Calculated properties

Task: estimate the AM05 result for NbAl (No. 227) (on the lattice of WAl) (remark: doubtful).
Answer: average electron speed at the Fermi level 4.090 10⁵ m/s

Q: What does PET-OMAD-S+D3(BJ) (machine-learned potential) give for ordered InTe0.5Se0.5 (No. 1) (remark: doubtful: it relaxed to a cell whose proportions differ from the given one's by over 8%)?
A: The frequency of the highest optical mode at Γ in the computed cell is 204.2 1/cm.

Task: estimate the r²SCAN result for Ti3AuN (No. 221).
Answer: magnetization M 0.21 μB per atom

Q: What does PBE0 give for CdAs2 (No. 98) (-2% biaxial strain in the (001) plane)?
A: The calculated minimum vertical band gap is 2.020 eV.

Q: What does LDA give for zinc-blende CuO (-1.2% uniaxial strain along [110])?
A: The V/N is 10.6 Å³ per atom.
Experiment gives unstrained CuO (C2/c) a volume of 10.11 Å³/atom (diffraction).

Q: What does HSE06 give for Ga4Al3P4As3 (No. 160) (remark: doubtful: it includes the strain energy of another functional's geometry)?
A: The E_form is -0.56 eV atom⁻¹.

Q: What does GGA-PBEsol give for NaCd2GaSe2S2 (Fmm2)?
A: The B_0 is 45 GPa.

Task: estimate the SCAN result for ordered Mg0.25Zn0.75S (No. 215) (-3% biaxial strain in the (001) plane).
Answer: strain energy per atom 11.67 meV/atom and average in-plane stress (σ_xx + σ_yy)/2 (tensile > 0) -2.900 GPa

Q: What does GW (G₀W₀@r²SCAN) give for Ga2AlPAs2 (No. 156) (+1.5% biaxial strain in the (0001) plane)?
A: The calculated minimum vertical band gap is 2.035 eV.

Q: What does GGA-PBEsol give for TiTaCu2 (P2/m)?
A: The B_0 is 150 GPa.

Q: What does PET-OMat-S (machine-learned potential) give for CoCN2 (No. 166)?
A: The E_form is 0.20 eV atom⁻¹.

Task: estimate the GGA-PBEsol result for LaInSe2 (P21) (remark: doubtful: it relaxed to a cell whose proportions differ from the given one's by over 8%).
Answer: E_form -1.35 eV atom⁻¹

Task: estimate the MGGAC result for Mg2Hg4Se5Te (P3m1) (on the lattice of Mg2Cd4Se5Te).
Answer: calculated band-gap energy 0.23 eV

Task: estimate the LDA+SOC result for Ir2CoNi (No. 12).
Answer: calculated band-gap energy 0.00 eV

Q: What does r²SCAN give for YRhInGa4 (P4/mmm)?
A: The E_form is -0.61 eV atom⁻¹.

Task: estimate the PET-MAD-S 1.6 (machine-learned potential) result for Sn2F3Br (No. 63).
Answer: E_form -2.06 eV atom⁻¹

Task: estimate the HSE06 result for SrCa2As2 (No. 164) (+1.2% biaxial strain in the (0001) plane).
Answer: calculated minimum vertical band gap 2.259 eV

Q: What does r²SCAN give for Sr2AgAuBi2 (No. 8)?
A: The mass per unit volume is 8.284 g cm⁻³, the average distance from each atom to its closest neighbor is 3.036 angstrom, the a-axis length is 19.40 angstrom, the lattice parameter b is 4.878 angstrom, the c lattice constant is 8.437 angstrom and the lattice parameter β (conventional cell) is 115.6 degrees.

Task: estimate the SevenNet-0 (machine-learned potential) result for Mn2RhB2 (No. 65) (+4.5% shear strain between [010] and [001]) (remark: without LO-TO splitting).
Answer: highest phonon wavenumber at q = 0 (without LO–TO splitting) 613 1/cm

Task: estimate the GAM result for Na3HCl2 (No. 164).
Answer: θ_D^el 281.6 K

Task: estimate the LDA result for CuSn2 (No. 225).
Answer: E_form 0.00 eV atom⁻¹

Q: What does GGA-PBEsol give for W2VMoC4 (No. 160)?
A: The V/N is 9.9 Å³ per atom.

Q: What does r²SCAN give for Na2PbI4 (Cmmm) (+2.4% biaxial strain in the (001) plane) (remark: without LO-TO splitting)?
A: The highest phonon wavenumber at q = 0 (without LO–TO splitting) is 151 1/cm.

Task: estimate the LDA result for Ta2PtGa3 (No. 166) (remark: doubtful: it includes the strain energy of another functional's geometry).
Answer: E_form -0.36 eV atom⁻¹

Q: What does GGA-PBEsol give for ZrAuIn2 (No. 123)?
A: The lowest ω_opt(Γ) (< 0 if imaginary) is 62.02 1/cm.

Task: estimate the r²SCAN result for YC6 (No. 166) (on the lattice of CaC6).
Answer: calculated band-gap energy 0.00 eV

Q: What does HSE06 give for Tl2PbICl3 (Cm)?
A: The frequency of the highest optical mode at Γ in the computed cell is 182.5 1/cm.

Task: estimate the PET-OMat-S (machine-learned potential) result for ordered In0.5Al0.5P0.5As0.5 (No. 156) (-4.5% uniaxial strain along [1-100], other dimensions held).
Answer: strain energy per atom 18.35 meV/atom and longitudinal stress in uniaxial tension (+) or compression (−) -5.329 GPa

Task: estimate the revTPSS result for Ba2FeH6 (No. 225).
Answer: E_form -0.50 eV atom⁻¹

Task: estimate the optB88-vdW result for AuIn2Pd2Sb (No. 166).
Answer: calculated band-gap energy 0.00 eV

Task: estimate the HSE06 result for ordered Ga0.75Al0.25P0.25As0.75 (No. 25) (+1.5% biaxial strain in the (001) plane).
Answer: calculated band-gap energy 1.70 eV

Q: What does HISS give for HfCo3B (Pm-3m)?
A: The v_L (polycrystal) is 6.259 km s⁻¹, the polycrystalline transverse sound velocity is 3.439 km s⁻¹ and the θ_D^el is 516.1 K.